DFT results

TmNi2Al3 in P6/mmm by DFT (PBE) -> B_0 117 GPa
hexagonal MgAc2SiO6 in P63mc by r2SCAN meta-GGA -> E_form -3.38 eV/atom
monoclinic PdLi4Se2S in C2/m by optB86b-vdW -> mass density 3.85 g/cc
La2CuSbS5 in Ima2 by DFT (PBE) -> calculated electronic band gap 1.44 eV [experiment: band gap 2.06 eV]
orthorhombic calcium ferrate(IV) in Pnma by r2SCAN+U -> magnetic moment per atom 0.80 Bohr magnetons per atom
orthorhombic Na5CuO5C in Pmm2 by HSE06 hybrid DFT -> magnetic moment per atom 0.00 Bohr magnetons per atom
hexagonal AuNa2Ge in P63/mmc by r2SCAN meta-GGA -> V/N 22.1 Å^3/atom
monoclinic MnNiPr2O6 in P21/c by r2SCAN+U -> V/N 11.6 Å^3/atom
TlAlS2 in I4/mcm by r2SCAN+rVV10 -> E_form -1.01 eV/atom
orthorhombic HgTlCl3 in Pnma by r2SCANh -> calculated E_g^dir 3.78 eV, calculated E_g^SOC 3.74 eV, mass density 5.94 g/cc, signed distance to the hull of all other phases (positive above) -14 meV per atom [experiment: band gap 2.74 eV (single crystal, 292 K, optical absorption edge)]
orthorhombic MnCuKS2 in Cccm by r2SCAN meta-GGA -> magnetic moment per atom 0.00 Bohr magnetons per atom
orthorhombic Sc2YCeO6 in Pmc21 by r2SCAN+U -> V/N 12.7 Å^3/atom